Computed values

Crystal  Space group  Theory  Remark  Result  experiment
CsCeCdSe3  Cmcm  B3LYP  -  local spin moment on Ce 1.00 μ_B  -
cubic CePt2  Fd-3m  SCAN  -  local spin moment on Ce 0.89 μ_B  -
CeNiC2  Amm2  revPBE  -  local spin moment on Ce 0.48 μ_B  ordered moment = 0.25 μB (orthorhombic CeNiC2 type, for Ce, neutron diffraction)
monoclinic cerium orthophosphate (CePO4)  P21/c  revTPSS  -  local spin moment on Ce 0.94 μ_B  -
tetragonal CeCoIn5  P4/mmm  r2SCAN0  -  local spin moment on Ce 1.07 μ_B; local spin moment on Co 2.16 μ_B  -
CeRhAs  Pnma  DFT (LDA)  -  local spin moment on Ce 0.00 μ_B  -
cubic CeOs4P12  Im-3  rev-vdW-DF2  -  local spin moment on Ce 0.00 μ_B  -
monoclinic NaCeP2Se6  P21/c  AM05  -  local spin moment on Ce 0.95 μ_B  -
orthorhombic cerium tritelluride (CeTe3)  Cmcm  LAK  -  local spin moment on Ce 1.02 μ_B  -
Tl2CeP2S7  P21/c  revPBE  it relaxed far from the starting structure  local spin moment on Ce 0.98 μ_B  -
tetragonal CeC2  I4/mmm  r2SCAN-L  -  local spin moment on Ce 0.76 μ_B  ordered moment = 1.74 μB (for Ce, 5 K, neutron powder diffraction)
filled skutterudite CeRu4Sb12  -  r2SCAN+rVV10  -  local spin moment on Ce 1.03 μ_B  -
cubic CeIn3  Pm-3m  B3LYP  -  local spin moment on Ce 1.02 μ_B  ordered moment = 0.65 μB (AuCu3 type, for Ce)
CeB4  P4/mbm  vdW-DF3-opt2  -  local spin moment on Ce 0.00 μ_B  -
monoclinic CeWO4Cl  Pc  DFT-PBE  -  local spin moment on Ce 0.88 μ_B  -
A-type cerous oxide  -  vdW-DF-cx  -  local spin moment on Ce 0.80 μ_B  -
CeVO4  I41/amd  PBE+U  -  local spin moment on Ce 0.72 μ_B  -
skutterudite CeRu4P12  -  r2SCAN+D3  -  local spin moment on Ce 0.67 μ_B  -
hexagonal Ce7Ni3  P63mc  r2SCAN+D3  it relaxed far from the starting structure  local spin moment on Ce 0.43 μ_B  -
hexagonal CeCo3B2  P6/mmm  rev-vdW-DF2  -  local spin moment on Ce 0.00 μ_B; local spin moment on Co 0.00 μ_B  -
orthorhombic cerium monosilicide (CeSi)  Pnma  PBE+D3  -  local spin moment on Ce 0.53 μ_B  -
CeIr2  Fd-3m  B3LYP  -  local spin moment on Ce 1.01 μ_B  -
cubic cerium hexaboride (CeB6)  Pm-3m  AM05  -  local spin moment on Ce 0.56 μ_B  ordered moment = 0.7 μB (CaB6 type, for Ce, 1.3 K)
cubic cerium dialuminide (CeAl2)  Fd-3m  optB86b-vdW  -  local spin moment on Ce 0.76 μ_B  ordered moment = 0.53 μB (for Ce)
CePt  Cmcm  BLYP  -  local spin moment on Ce 0.70 μ_B  -
tetragonal CeRhIn5  P4/mmm  r2SCAN0  -  local spin moment on Ce 1.02 μ_B  ordered moment = 0.8 μB (for Ce, approximate value)
tetragonal CeCu2Si2  I4/mmm  RPBE  -  local spin moment on Ce 0.45 μ_B  ordered moment = 0.1 μB (ThCr2Si2 type, for Ce, A-type, slight Si excess, spin-density wave, approximate)
cubic CeSn3  Pm-3m  DFT (LDA)  -  local spin moment on Ce 0.00 μ_B  -
triclinic Ce6Si4S17  P-1  RPBE  -  local spin moment on Ce 1.01 μ_B  -
cubic Ce3Pd3Bi4  I-43d  LAK  -  local spin moment on Ce 0.00 μ_B  -
alpha-Ce3Al  -  MS2  -  local spin moment on Ce 0.86 μ_B  -
monoclinic CeMoO4Cl  Pc  PBE+U  -  local spin moment on Ce 0.21 μ_B; local spin moment on Mo 0.40 μ_B  -